Calculations on LaN2Sc (No. 123) with LDA yield a volume of 14.7 A^3/atom.

Calculations on GeO6Si2 (No. 5) with PBEsol (remark: doubtful) yield a m_h* (harmonic average over directions) of 3.370 m_0.

Calculations on B82 InNi2 (at 2.5 GPa) with CHGNet 0.3.0 (machine-learned potential) yield a volume of 13.8 A^3/atom. As measured, InNi2 (P63/mmc) at ambient pressure has a volume of 13.56 Å³/atom (diffraction).

Calculations on fluorite O2Ti with PBEsol yield a mass per unit volume of 4.849 g cm⁻³, a mean nearest-neighbor separation of 2.071 angstrom, an a of 4.783 angstrom and an avg. NN distance at the Ti site (8 neighbors) of 2.071 angstrom. When O2Ti (rutile, P42/mnm) is measured, the density is 4.23 g/cm³ (from specific gravity).

Calculations on rock-salt TiN (Fm-3m) (+2% uniaxial strain along [001], other dimensions held) with PBE+D3(BJ)-ATM yield a softest optical mode frequency at q = 0 (negative if unstable) of 471.4 1/cm.

Calculations on HfO8Zr3 (No. 111) (biaxial ε_∥ = -2%, (110) plane) with PBEsol (remark: doubtful) yield a CBM effective mass of 0.84 m_0.

With rev-vdW-DF2, we obtain for Ge2Se3Sn2Te (No. 6) a shortest Sn nearest-neighbour distance of 2.796 angstrom and a longest Sn–neighbour distance in the first coordination sphere of 3.488 angstrom.

With r2SCAN, we obtain for Sb2O5 (Cmmm) a N(E_F) of 0.022 states/eV per atom.

With PBE, we obtain for GeSiC2 (I-42d) a C33 of 348.7 GPa, a C44 of 211.2 GPa, a polycrystalline Poisson's ratio ν (Hill average) of 0.164, a H_V (empirical estimate) of 25.09 GPa, a longitudinal wave velocity of the polycrystalline aggregate of 9.504 km/s and a transverse wave speed c_T in a polycrystalline solid of 6.027 km/s.

With r2SCAN, we obtain for FeO4Sb (No. 22) (biaxial ε_∥ = +0.8%, (100) plane) a net magnetization of 0.00 μB/atom.

With PBE+D3(BJ), we obtain for Li7NaO4 (No. 215) a CBM effective mass of 0.61 m_0.

Calculations on BiNaS2 (No. 141) (biaxial ε_∥ = +3%, (001) plane) with PBEsol yield a strain perpendicular to the (001) plane of -1.129 %.

With PBE, we obtain for Hf3Mo2N5 (R-3m) (remark: doubtful: it includes the strain energy of another functional's geometry) an enthalpy of formation of -1.08 eV/atom.

Calculations on SnCdZn2O4 (Pm) with PBE yield a theoretical energy band gap of 1.12 eV.

Calculations on HfTa5C6 (P-3m1) with PET-OMAD-S (machine-learned potential) (remark: without LO-TO splitting) yield a highest optical phonon frequency at Γ of 700 1/cm.

Calculations on TiMoCN (R3m) with PW91 (remark: doubtful: it includes the strain energy of another functional's geometry) yield an enthalpy of formation of -0.78 eV/atom.

With r2SCAN, we obtain for Al2InS6Sc (No. 8) an enthalpy of formation of -1.31 eV/atom.

Calculations on a two-dimensional (2D) nanosheet of MoS4W (in-plane strain: +0.75%, biaxial) with LDA yield a strain energy per atom of 1.634 meV/atom and a mean normal membrane stress (tension positive) of 1.347 N/m.

With PET-OMat-S (machine-learned potential), we obtain for C2VW (No. 25) (under +3.6% shear between [001] and [100]) a strain energy per atom of 6.978 meV/atom and a shear stress of 6.174 GPa.

With PBEsol, we obtain for B3Ga2N4P (No. 44) a m_h* (harmonic average over directions) of 0.379 m_0.

With r2SCAN, we obtain for Ruddlesden–Popper Ba3O7Sn2 (remark: doubtful) a m_h* (harmonic average over directions) of 1.476 m_0.

Calculations on TiNbC2 (R-3m) (+1.8% shear strain between [1-100] and [11-20]) with PBE yield a N(E) within ~0.2 eV of E_F of 0.320 states/eV per atom, a Fermi velocity averaged over the Fermi surface of 6.045 10⁵ m/s, a strain energy per atom of 2.213 meV/atom and a shear stress of 3.687 GPa.

With GFN1-xTB (tight binding), we obtain for 8H-CSi (biaxial ε_∥ = +1.6%, (0001) plane) a m_h* (harmonic average over directions) of 0.738 m_0, a strain energy per atom of 8.629 meV/atom and a ⟨σ_∥⟩ (tension positive) of 7.455 GPa. Experimentally, CSi (6H, P63mc) has a hole mass of 1 m_e (p-type, Hall measurements).

With PBEsol, we obtain for hexagonal NW (No. 187) (biaxial ε_∥ = -0.75%, (0001) plane) a strain perpendicular to the (0001) plane of 0.624 %.

Calculations on GaAlO3 (R3m) with SevenNet-0 (machine-learned potential) yield a bulk modulus B of 187 GPa.

With PET-OMat-S (machine-learned potential), we obtain for AgAu4PdSn2 (No. 160) a volume of 19.1 A^3/atom.

With LDA, we obtain for cubic perovskite BaO3Zr (-1.2% [111] uniaxial strain) a volume of 14.3 A^3/atom. Experiment gives unstrained BaO3Zr (Pm-3m) a volume of 14.73 Å³/atom (diffraction).

Calculations on SrHfO2F2 (R3m) with SevenNet-l3i5 (machine-learned potential) yield an enthalpy of formation of -3.56 eV/atom.

With PET-OMat-S (machine-learned potential), we obtain for InAlAsSb (Pmm2) an enthalpy of formation of 0.09 eV/atom.

With PBE, we obtain for Br3Cd2Cl3Cs2 (No. 187) an a of 7.740 angstrom, a c-axis lattice parameter of 6.762 angstrom, a mass per unit volume of 3.961 g cm⁻³, a mean nearest-neighbor separation of 2.952 angstrom, a shortest Cl nearest-neighbour distance of 2.673 angstrom and a longest Cl–neighbour distance in the first coordination sphere of 2.673 angstrom.

Calculations on HfO4Sn (No. 113) with PBEsol yield a volume of 12.3 A^3/atom.

Calculations on Na6CS (P-6m2) with WC yield a N(E) within ~0.2 eV of E_F of 0.235 states/eV per atom.